Simulation summary

Calculations on monoclinic V₅KSe₈ (space group No. 12) with GGA-PBEsol yield an atomic volume of 18 Å³/atom.
With r2SCAN+rVV10, we obtain for triclinic WLaO₃N (space group No. 1) an atomic volume of 14 Å³/atom.
Calculations on tetragonal Ga₂Zn₂Ba (space group No. 139) with r²SCAN yield an atomic volume of 22 Å³/atom.
With r²SCAN, we obtain for Sc8Ru4Rh3 (space group Pm-3m) an atomic volume of 17 Å³/atom.
With r2SCAN+rVV10, we obtain for PdPtAg2Cd4 (space group P4/mmm) an atomic volume of 18 Å³/atom.
Calculations on IrCl2F4 (space group P-1) with r²SCAN yield an atomic volume of 18 Å³/atom.
With r²SCAN, we obtain for LiWS2 (space group P-1) (no spin) an atomic volume of 16 Å³/atom.
With r²SCAN, we obtain for HgTiO3 (space group R-3) an atomic volume of 12 Å³/atom.
Calculations on hexagonal Os₃YSi₂ (space group No. 191) with r²SCAN yield an atomic volume of 16 Å³/atom.
Calculations on hexagonal KCs₂P (space group No. 194) with r2SCAN+rVV10 yield an atomic volume of 41 Å³/atom.
Calculations on double perovskite WFeSr₂O₆ with r2SCAN+U yield an atomic volume of 13 Å³/atom. When WFeSr2O6 (P21/c) is measured, the volume is 12.57 Å³/atom (diffraction).
Calculations on tetragonal CuCaAs₂ (space group No. 129) with r²SCAN yield an atomic volume of 20 Å³/atom.
With r2SCAN+rVV10, we obtain for CuH (space group Fm-3m) an atomic volume of 7 Å³/atom. As measured, CuH (P63mc) has a volume of 8.36 Å³/atom (diffraction).
Calculations on orthorhombic NiRbCs₂O₃ (space group No. 38) with r²SCAN yield an atomic volume of 24 Å³/atom.
With r2SCAN+U, we obtain for rhombohedral VFeO₃ (space group No. 155) an atomic volume of 10 Å³/atom.
Calculations on orthorhombic NiTlSb₂O₈ (space group No. 71) with r²SCAN yield an atomic volume of 12 Å³/atom.
With r2SCAN+U, we obtain for rhombohedral Fe₂Ni₃GeO₈ (space group No. 166) an atomic volume of 10 Å³/atom.
With r²SCAN, we obtain for Sm(OH)S·H2O (space group Cm) an atomic volume of 13 Å³/atom.
With HSEsol, we obtain for cubic GaCuRb₂Br₆ (space group No. 225) an atomic volume of 28 Å³/atom.
With HSEsol, we obtain for cubic PbBr₂ (space group No. 225) an atomic volume of 32 Å³/atom. Measurements on PbBr2 (Pnma) find a volume of 30.32 Å³/atom (diffraction).
With GGA-PBE, we obtain for tetragonal ZrGeTe (space group No. 129) an atomic volume of 22 Å³/atom. Experiment gives it a volume of 21.42 Å³/atom (diffraction).
With r2SCAN+rVV10, we obtain for triclinic ordered As₂Te₀.₅Se₂.₅ (space group No. 1) an atomic volume of 28 Å³/atom.
With HSE06, we obtain for Ba4Fe3HfO12 (space group Cm) an atomic volume of 13 Å³/atom.
With r²SCAN, we obtain for cubic RuAt₂ (space group No. 227) an atomic volume of 33 Å³/atom.
Calculations on LuYN2 (space group R-3m) with r²SCAN yield an atomic volume of 14 Å³/atom.
With r²SCAN, we obtain for monoclinic Ni₃S₂ (space group No. 7) an atomic volume of 13 Å³/atom. In experiments on Ni3S2 (R32), the volume is 13.50 Å³/atom (diffraction).
With GGA-PBE, we obtain for hexagonal Pt₂NdB (space group No. 180) an atomic volume of 17 Å³/atom. Measurements on it find a volume of 16.73 Å³/atom (diffraction).
With HSE06, we obtain for rhombohedral ordered Cs₀.₅Rb₀.₅I (space group No. 166) an atomic volume of 56 Å³/atom.
Calculations on Y2BrCl2 (space group C2/m) with HSEsol yield an atomic volume of 26 Å³/atom.
With GGA-PBE, we obtain for cubic RuCaSr₂O₆ (space group No. 225) an atomic volume of 14 Å³/atom.
Calculations on tetragonal Re₂ZrSi₆ (space group No. 139) with r²SCAN yield an atomic volume of 14 Å³/atom.
With GGA-PBE, we obtain for Th3PN3 (space group P63mc) an atomic volume of 19 Å³/atom.